DFT results

formula & space group & theory & remark & volume [Å³ per atom] & experiment \\
\hline
In$_{4}$P$_{2}$NSb & #25 & PET-OMAD-S (machine-learned potential) & - & 24.2 & - \\
HgSnSe & P3m1 & PBEsol & - & 26.3 & - \\
HfPtSi & F-43m & MACE-MPA-0 (machine-learned potential) & - & 18.8 & HfPtSi (Pnma): volume 15.91 Å³/atom (diffraction) \\
RuN2 & Pnnm & SevenNet-l3i5 (machine-learned potential) & - & 9.2 & - \\
BaZn2O3 & Immm & PBEsol & - & 13.1 & - \\
ordered VMo$_{0.75}$W$_{0.25}$ & #69 & SevenNet-0 (machine-learned potential) & doubtful: it relaxed to a cell whose proportions differ from the given one's by over 8% & 14.7 & - \\
K$_{2}$PtH$_{4}$ (potassium platinum hydride) & #139 & LDA & - & 16.6 & - \\
intermetallic TaMo$_{5}$ & #164 & r2SCAN & - & 16.0 & - \\